InGa3P3As (space group Amm2) (uniaxial [001] strain of -1%) was studied in DFT (r2SCAN), where its calculated minimum direct band gap equals 1.366 eV.
Within hybrid DFT (HSE06), Al2CTe (space group I-42d) is found to have a calculated minimum direct band gap of 1.407 eV and a hole eff. mass (directional harmonic avg.) of 0.419 m_0.
In7P3As4 (space group R3m) was studied in HISS, where its calculated minimum direct band gap equals 0.967 eV.
Within DFT (r2SCAN), Al3PO7 (space group R3m) is found to have a calculated minimum direct band gap of 6.375 eV.
Sr2MgN6C6O6 (space group R-3) was studied in DFT (PBEsol), where its calculated minimum direct band gap equals 4.231 eV.
cubic titanium(IV) oxide (space group Fm-3m) was studied in DFT (r2SCAN), where its calculated minimum direct band gap equals 2.205 eV. Measurements on TiO2 (anatase, I41/amd) find a smallest direct gap of 3.5 eV.
Within mBJ, CuAgGeS2Te (space group Cm) (+1.5% (010) biaxial strain) is found to have a calculated minimum direct band gap of 0.720 eV.
OsSi4As4 (space group P1) (on the lattice of OsSi4P4) was studied in r²SCAN+SOC, where its calculated minimum direct band gap equals 1.987 eV.
RbInTe2 (space group I4/mcm) was studied in hybrid DFT (HSE06), where its calculated minimum direct band gap equals 2.157 eV.
Within BEEF-vdW, KNbTe2 (space group P6_3/mmc) is found to have a calculated minimum direct band gap of 0.796 eV.
GaTaO4 (space group Cmmm) (+3% uniaxial strain along [010]) was studied in hybrid DFT (HSE06), where its calculated minimum direct band gap equals 3.709 eV, its strain energy equals 5.734 meV atom⁻¹ and its uniaxial normal stress (compression negative) equals 5.643 GPa.
AlBP2 (space group Pmn2_1) was studied in evGW@r²SCAN, where its calculated minimum direct band gap equals 1.609 eV.
MgCu2SiSeTe3 (space group Cm) (under biaxial strain of +2.25% in the (001) plane, other dimensions fixed) was studied in hybrid DFT (HSE06), where its calculated minimum direct band gap equals 1.511 eV, its strain energy equals 9.192 meV atom⁻¹ and its ⟨σ_∥⟩ (tension positive) equals 2.349 GPa.
BeCd3Te4 (space group P3m1) was studied in hybrid DFT (HSE06), where its calculated minimum direct band gap equals 1.811 eV.
monoclinic SiAs (space group C2/m) (at 3 GPa) was studied in SCAN+rVV10, where its calculated minimum direct band gap equals 0.831 eV. Experiment gives SiAs (C2/m) at ambient pressure a band gap of 1.45 eV (powder, diffuse reflectance).
Within HSE12s, Na5CuO4 (space group C2/m) is found to have a calculated minimum direct band gap of 2.857 eV.
Within HISS+SOC, Rb3Sc2AlSb3H3 (space group R3) is found to have a calculated minimum direct band gap of 2.412 eV.
Within DD-r²SCANH, CaZn3S4 (space group Amm2) is found to have a calculated minimum direct band gap of 3.747 eV.
Within EV93, Bi2SeO6 (space group Ccce) is found to have a calculated minimum direct band gap of 2.741 eV.
SrCaO4 (space group C2) (+1.5% (001) biaxial strain) was studied in DFT (PBEsol), where its calculated minimum direct band gap equals 3.365 eV.
Within DD-r²SCANH, KNaAu2S2 (space group Amm2) is found to have a calculated minimum direct band gap of 3.732 eV.
Hg2ZnSeTe2 (space group Cm) was studied in hybrid DFT (HSE06), where its calculated minimum direct band gap equals 0.439 eV.
4H-ZnS (space group P63mc) (-0.5% uniaxial strain along [0001]) was studied in DD-r²SCANH (remark: doubtful: the result may owe much to the strain of another method's geometry), where its calculated minimum direct band gap equals 3.768 eV. Experiment gives unstrained ZnS (4H, P63mc) a band gap of 3.85 eV.
GaBNAs (space group P-6m2) was studied in B3PW91, where its calculated minimum direct band gap equals 1.069 eV.